Calculated properties

Task: estimate the MACE-MPA-0 (machine-learned potential) result for Ti$_{6}$MoCu [Pmmm, no. 47] (remark: without LO-TO splitting).
Answer: top optical phonon 235 cm-1

Q: What does LDA give for Ti2CrIr2NiGa2 [P-4m2] (remark: without LO-TO splitting)?
A: The top optical phonon is 296 cm-1.

Task: estimate the MACE-MPA-0 (machine-learned potential) result for Sr2Ga2Bi [Cmmm] (remark: without LO-TO splitting).
Answer: top optical phonon 216 cm-1

Task: estimate the PBEsol result for Ti$_{8}$LiPdZn$_{2}$ [I4/mmm, no. 139] (remark: without LO-TO splitting).
Answer: top optical phonon 450 cm-1

Q: What does PBEsol give for rock-salt RbF (remark: without LO-TO splitting)?
A: The top optical phonon is 147 cm-1.
When it is measured, the highest zone-centre phonon is 156 cm⁻¹ (far-infrared reflection).

Q: What does MACE-MPA-0 (machine-learned potential) give for hexagonal Ti4MoCN2 [P-6m2] (remark: without LO-TO splitting)?
A: The top optical phonon is 560 cm-1.

Task: estimate the MACE-MPA-0 (machine-learned potential) result for Mn$_{3}$Cr$_{3}$Ge$_{2}$ [R32, no. 155] (remark: without LO-TO splitting).
Answer: top optical phonon 273 cm-1

Task: estimate the HSE06 result for Sc2LiGa2 [P4/mbm] (remark: without LO-TO splitting).
Answer: top optical phonon 406 cm-1

Q: What does PBEsol give for Ag$_{2}$TeS [Cmc2$_{1}$, no. 36] (remark: without LO-TO splitting)?
A: The top optical phonon is 268 cm-1.

Task: estimate the PBEsol result for Mg$_{2}$AgBr$_{5}$ [Cmcm, no. 63] (remark: without LO-TO splitting).
Answer: top optical phonon 269 cm-1

Q: What does PET-MAD-S 1.6 (machine-learned potential) give for TaPt6Ge [P4/mmm] (remark: without LO-TO splitting)?
A: The top optical phonon is 171 cm-1.

Task: estimate the PET-OMat-S (machine-learned potential) result for LuCo$_{2}$Ni [P4/mmm, no. 123] (remark: without LO-TO splitting).
Answer: top optical phonon 219 cm-1

Task: estimate the MACE-MPA-0 (machine-learned potential) result for Ce$_{2}$CoGe [P2$_{1}$/m, no. 11] (remark: without LO-TO splitting).
Answer: top optical phonon 162 cm-1

Q: What does MACE-MPA-0 (machine-learned potential) give for Ag$_{2}$CdGeTe$_{3}$Se [Cm, no. 8] (remark: without LO-TO splitting)?
A: The top optical phonon is 201 cm-1.

Task: estimate the PET-OMat-S+D3(BJ) (machine-learned potential) result for C16H6F4N2O2 [P21/c] (remark: without LO-TO splitting).
Answer: top optical phonon 3222 cm-1

Task: estimate the PET-MAD-S 1.6+D3(BJ) (machine-learned potential) result for In$_{2}$Ga$_{4}$Te$_{5}$Se [Cm, no. 8] (remark: without LO-TO splitting).
Answer: top optical phonon 288 cm-1

Task: estimate the SevenNet-0 (machine-learned potential) result for monoclinic ordered GeS0.25Se0.25Te0.5 [C2/m] (remark: without LO-TO splitting).
Answer: top optical phonon 163 cm-1

Task: estimate the PBEsol result for Ni$_{7}$Si [P$\bar{6}$m2, no. 187] (remark: without LO-TO splitting).
Answer: top optical phonon 328 cm-1

Q: What does GAM give for Mg$_{5}$AgIn [P4/mmm, no. 123] (remark: without LO-TO splitting)?
A: The top optical phonon is 262 cm-1.

Q: What does MACE-MPA-0 (machine-learned potential) give for Y2NiAl4Si2 [I4/mmm] (remark: without LO-TO splitting)?
A: The top optical phonon is 333 cm-1.

Task: estimate the PET-OMat-S (machine-learned potential) result for SiSn [F-43m] (+1.5% biaxial strain in the (111) plane, other dimensions held) (remark: without LO-TO splitting).
Answer: top optical phonon 328 cm-1

Task: estimate the PET-OMat-S (machine-learned potential) result for Mg$_{2}$GdPt$_{9}$ [R$\bar{3}$m, no. 166] (remark: without LO-TO splitting).
Answer: top optical phonon 247 cm-1

Task: estimate the SevenNet-l3i5 (machine-learned potential) result for LaGa$_{2}$Sb [P4/mmm, no. 123] (remark: without LO-TO splitting).
Answer: top optical phonon 114 cm-1

Q: What does rVV10 give for SnWS$_{4}$ [R3m, no. 160] (remark: without LO-TO splitting)?
A: The top optical phonon is 387 cm-1.